Computed values

[r2SCAN+SOC] AuCuPd2Ba4P4 in Imm2, orthorhombic: E_form = -1.03 eV/atom
[r2SCAN meta-GGA] Ca3Al2S6 in R3 (remark: without LO-TO splitting): highest optical phonon frequency at Γ = 498 1/cm
[WC] InGa3Ba in I4mm, tetragonal: electronic density of states near the Fermi level (within about 0.2 eV) = 0.329 states/eV per atom
[DFT (PBEsol)] cesium hexachloroplumbate(IV) in P-3m1, trigonal: electron band mass = 0.60 m₀
[r2SCAN meta-GGA] NiIrMnNb in Pmmm, orthorhombic: calculated density = 11.98 g/cc, mean nearest-neighbor separation = 2.669 angstrom, unit-cell edge length a = 3.744 angstrom, b-axis length = 3.805 angstrom, lattice parameter c = 3.878 angstrom, avg. NN distance at the Nb site (12 neighbors) = 2.694 angstrom
[DFT-LDA] Nb2SiC in P6_3/mmc, hexagonal, on the lattice of Nb2GaC: electronic density of states near the Fermi level (within about 0.2 eV) = 0.542 states/eV per atom
[rev-vdW-DF2] Pd2AuIn3 in P-3m1: electronic density of states near the Fermi level (within about 0.2 eV) = 0.268 states/eV per atom
[mBEEF] zinc telluride, +6.75% shear strain between [001] and [110]: calculated lowest direct band-gap energy E_dir = 1.402 eV; vs lab value: unstrained ZnTe (F-43m): band gap = 2.39 eV (2 K)
[DFT (PBEsol)] KNa2CuO2 in I4/mmm (remark: doubtful): c-axis κ_lat at room temperature = 1.818 W/m-K
[N12] Ga2InPd2Sc in P-3m1, trigonal: electronic density of states near the Fermi level (within about 0.2 eV) = 0.510 states/eV per atom
[r2SCAN meta-GGA] AlCuRu4Mo2 in R-3m, rhombohedral: phonon contribution to the basal-plane electrical resistivity at room temperature = 35.27 μΩ cm, phonon-limited resistivity along the c axis at room temperature = 32.39 μΩ cm, electron-phonon coupling constant λ = 0.212, electron mean free path (EMFP) at room temperature = 9.646 nm
[HISS] TiNbRu3Al in Amm2: calculated energy band gap = 0.00 eV
[mBEEF] ordered Sn0.2Si0.8C in I-4m2, tetragonal: volume per atom = 11.3 A^3/atom
[DFT (PBEsol)] Al5C3N in P6_3mc, hexagonal, -3% biaxial strain in the (10-10) plane (remark: doubtful): relative permittivity ε_r (electronic contribution, averaged over directions) = 7.214, mean long-wavelength refractive index = 2.686
[DFT (PBEsol)] Mn2Fe4Al3Sn3 in Imm2: B_0 = 127 GPa
[DFT (PBEsol)] YSc3In4 in I4/mmm: C33 = 92.98 GPa, C44 = 57.65 GPa, VRH Poisson's ratio = 0.285, polycrystalline P-wave velocity = 4.311 km s⁻¹, v_t (polycrystal) = 2.363 km s⁻¹, Debye temperature Θ_D from the average sound velocity = 277.5 K
[r2SCAN meta-GGA] ThNa2Br2I4 in C2/m, monoclinic: static ε_r = 6.0
[rVV10] ThCdBr6 in C2/m, monoclinic: volume per atom = 33.8 A^3/atom
[DFT (PBEsol)] ordered Mg0.25Hg0.25Zn0.5S in I-42m, tetragonal: C13 = 58.90 GPa, C33 = 93.11 GPa, C44 = 32.80 GPa, VRH Poisson's ratio = 0.343, polycrystalline P-wave velocity = 4.609 km s⁻¹, v_t (polycrystal) = 2.255 km s⁻¹
[HSE06 hybrid DFT] Al2InNP2 in Cm, monoclinic: calculated energy band gap = 0.79 eV
[HSE06 hybrid DFT] fluorite-type BaBr2 in Fm-3m: calculated lowest direct band-gap energy E_dir = 5.940 eV
[r2SCAN meta-GGA] Ru3Cu2Al5 in P4/mmm: volume per atom = 13.2 A^3/atom
[HISS] TiAl3-type Pd3V, -2% biaxial strain in the (001) plane: calculated energy band gap = 0.00 eV
[DFT (PBEsol)] Al5Rh4Nb in P4/mmm, tetragonal, on the lattice of NbNi4Al5: ρ(300 K) = 9.0 μΩ cm
[PET-OMat-S (machine-learned potential)] ordered Mg0.4Zn0.6S0.6Te0.4 in R3m, rhombohedral: softest optical mode frequency at q = 0 (negative if unstable) = 23.69 1/cm
[r2SCAN meta-GGA] lutetium hafnate in C2/m, monoclinic: electron band mass = 0.46 m₀
[HSE06 hybrid DFT] MgCa2TeS2 in C2/c, monoclinic (remark: doubtful: the cell and its end members may not have kept one structure): enthalpy of mixing ΔH_mix from the Immm end members Ca2MgS3 and Ca2MgTe3 = 56.09 meV/atom
[HSE06 hybrid DFT] Ga6RhLa in P4/mmm, tetragonal: E_form = -0.66 eV/atom
[r2SCAN+D3(BJ)-ATM] PtHfLi4O6 in C2, monoclinic: electron band mass = 2.20 m₀
[HSE06 hybrid DFT] InB3N2As2 in Amm2, orthorhombic (remark: doubtful: it relaxed to a cell whose proportions differ from the given one's by over 8%; without LO-TO splitting): highest optical phonon frequency at Γ = 1444 1/cm
[rigid-ion Morse (force field)] MgZn2O3 in I4/mmm, -1.6% biaxial strain in the (001) plane: volume per atom = 9.0 A^3/atom
[DFT (PBEsol)] ordered HgSn0.5Ge0.5AsP in C2, monoclinic: Voigt–Reuss–Hill shear modulus = 29.15 GPa, isotropic Young's modulus in the Voigt–Reuss–Hill (VRH) scheme = 75.85 GPa, frequency of the highest optical mode at Γ in the computed cell = 331.0 1/cm, enthalpy of mixing ΔH_mix from the I-4 end members Hg2SnGeP4 and Hg2SnGeAs4 = 5.013 meV/atom, VRH Poisson's ratio = 0.301, polycrystalline P-wave velocity = 3.918 km s⁻¹